formula, symmetry, case, functional, remark, result, expt.
LiAgIn2S4, "I-4, tetragonal", -, LDA, -, atomic volume 22 A^3/atom, -
RuNiAl2, "P4/mmm, tetragonal", -1% uniaxial strain along [100], WC, -, calculated band gap 0.0 eV, -
PdNiSi2, "Pm, monoclinic", -, GGA-PBEsol, -, atomic volume 13 A^3/atom, -
ordered Hf0.5Zr0.5O2, "P2_1/m, monoclinic", "-1.5% biaxial strain in the (010) plane, other dimensions held", GGA-PBE, -, energy relative to the unstrained structure 6.742 meV atom⁻¹; ⟨σ∥⟩ (tension positive) -6.086 GPa, -
Fe4Co2PtNi, C2/m, -, GGA-PBE, -, distance from cobalt to the closest atom in its first coordination shell 2.541 angstrom; longest Co–X distance (X = first-shell neighbor) 2.625 angstrom, -
Ba2Ti2Fe2As4O, "I4/mmm, tetragonal", +3.6% biaxial strain in the (001) plane, CHGNet 0.3.0 (machine-learned potential), -, energy relative to the unstrained structure 12.48 meV atom⁻¹; ⟨σ∥⟩ (tension positive) 2.763 GPa, -
ordered In0.625Ga0.375Se, "C2, monoclinic", -, SCAN, doubtful: it includes the strain energy of another functional's geometry, formation energy -0.5 eV/atom, -
Ba3ZrTi2O9, "Pmm2, orthorhombic", "-2.4% uniaxial strain along [010], other dimensions held", GGA-PBEsol, -, energy relative to the unstrained structure 8.320 meV atom⁻¹; stress along the uniaxial loading direction (positive for tension) -8.115 GPa, -
half-Heusler HfNiSn, F-43m, -, LAK, -, atomic volume 20 A^3/atom, volume = 18.76 Å³/atom (diffraction)
MgZnSi2N4, P21, -0.8% uniaxial strain along [100], PET-OMAD-S+D3(BJ) (machine-learned potential), -, energy relative to the unstrained structure 0.567 meV atom⁻¹; stress along the uniaxial loading direction (positive for tension) -2.186 GPa, -
ZrLiPb2, "P4/nmm, tetragonal", -, PET-MAD-S 1.6 (machine-learned potential), -, lowest zone-centre optic mode frequency (negative when imaginary) 36.67 cm⁻¹, -
LaIrSi3, I4mm, "-2.25% biaxial strain in the (110) plane, other dimensions held", GGA-PBEsol, without LO-TO splitting, highest-frequency Γ mode without LO–TO splitting 417 cm⁻¹, -
niobium dioxide (NbO2), "I4_1/amd, tetragonal", +1.5% uniaxial strain along [001], GGA-PBEsol, -, DOS within ~0.2 eV of EF 0.251 states/eV per atom; energy relative to the unstrained structure 1.956 meV atom⁻¹; stress along the uniaxial loading direction (positive for tension) 3.994 GPa, -
CuInO2, P3m1, -, RPBE, -, DOS within ~0.2 eV of EF 0.430 states/eV per atom; mean carrier speed at the Fermi energy 1.924 10⁵ m/s, -
Al2Cu, "P-3m1, trigonal", +3% biaxial strain in the (11-20) plane, GGA-PBEsol, without LO-TO splitting, highest-frequency Γ mode without LO–TO splitting 314 cm⁻¹, -
Ag4S3, "R-3m, rhombohedral", -, PET-OMat-S (machine-learned potential), -, formation energy 0.1 eV/atom, -
lanthanum niobate (LaNbO4), "I4_1/a, tetragonal", -, PET-MAD-S 1.6+D3(BJ) (machine-learned potential), without LO-TO splitting, highest-frequency Γ mode without LO–TO splitting 762 cm⁻¹, "LaNbO4 (monoclinic fergusonite, C2/c): highest zone-centre phonon = 803.4 cm⁻¹ (powder, 300 K, Raman spectroscopy)"
mercuric sulfate (HgSO4), "F-43m, cubic", -, r²SCAN+rVV10, -, lowest zone-centre optic mode frequency (negative when imaginary) -144.0 cm⁻¹, -
Al2Se2Te, "R3m, rhombohedral", -, LDA, doubtful: it includes the strain energy of another functional's geometry, formation energy -0.7 eV/atom, -
Ge2CO6, C2, +1.5% shear strain between [010] and [100], r²SCAN, -, electron effective mass m* 0.52 m_0, -
CdAsTe3, "C2/m, monoclinic", -, PBE+D3(BJ), doubtful, DOS within ~0.2 eV of EF 0.174 states/eV per atom, -
TiPtSe4, P-3m1, +1% biaxial strain in the (0001) plane, rev-vdW-DF2, -, a-axis lattice constant 3.695 angstrom; unit-cell edge length c 11.02 angstrom; density ρ 7.124 g/cm³; nearest-neighbor distance averaged over all atoms 2.557 angstrom; distance from selenium to the closest atom in its first coordination shell 2.518 angstrom; longest Se–X distance (X = first-shell neighbor) 2.595 angstrom, -
ordered Mg0.25Zn0.75O, "P3m1, trigonal", -0.5% biaxial strain in the (0001) plane, GGA-PBE, doubtful, static relative permittivity 9, -
SnSi4Ge5, I-4, +1% uniaxial strain along [001], r²SCAN, -, hole effective mass mh* harmonically averaged over directions 0.142 m_0; energy relative to the unstrained structure 0.719 meV atom⁻¹; stress along the uniaxial loading direction (positive for tension) 1.105 GPa, -
PdS, P42/mmc, -, GGA-PBE, -, shear modulus (VRH average) 20.52 GPa; Young's modulus E in the Hill approximation 57.56 GPa; second-order elastic constant C11 137.2 GPa; second-order elastic constant C12 45.30 GPa; second-order elastic constant C13 91.36 GPa; second-order elastic constant C33 215.8 GPa, -
Li4CaCdGe2, R-3m, +1% biaxial strain in the (0001) plane, GGA-PBE, -, a-axis lattice constant 4.678 angstrom; unit-cell edge length c 23.17 angstrom; density ρ 3.693 g/cm³; nearest-neighbor distance averaged over all atoms 2.755 angstrom; distance from lithium to the closest atom in its first coordination shell 2.638 angstrom; longest Li–X distance (X = first-shell neighbor) 3.270 angstrom, -
Ni5Au3, "I4/mmm, tetragonal", -1% biaxial strain in the (110) plane, SevenNet-0 (machine-learned potential), -, energy relative to the unstrained structure 1.283 meV atom⁻¹; ⟨σ∥⟩ (tension positive) -1.542 GPa, -
gallium arsenide (GaAs), -, -1% uniaxial strain along [001], MACE-MPA-0 (machine-learned potential), without LO-TO splitting, highest-frequency Γ mode without LO–TO splitting 249 cm⁻¹, unstrained GaAs (F-43m): highest zone-centre phonon = 267.5 cm⁻¹ (zone-centre TO phonon)
FeSi-type RuSi, P213, +3% biaxial strain in the (001) plane, PET-MAD-S 1.6 (machine-learned potential), without LO-TO splitting, highest-frequency Γ mode without LO–TO splitting 399 cm⁻¹, -
CaMnSi, "P4/nmm, tetragonal", +1.5% uniaxial strain along [001], LDA, -, DOS within ~0.2 eV of EF 0.744 states/eV per atom; electron spin polarization in an energy window around EF -4.03 %; largest local magnetic moment (spin contribution) 1.891 Bohr magnetons, "unstrained CaMnSi (P4/nmm): ordered moment = 3.27 μB (powder, for Mn, neutron diffraction)"
Ag6AsPO8, "P23, cubic", -, PBE+D3, -, atomic volume 14 A^3/atom, -
lautite (CuAsS), "Pnma, orthorhombic", +2.25% biaxial strain in the (001) plane, GGA-PBEsol, -, calculated band gap 0.0 eV, -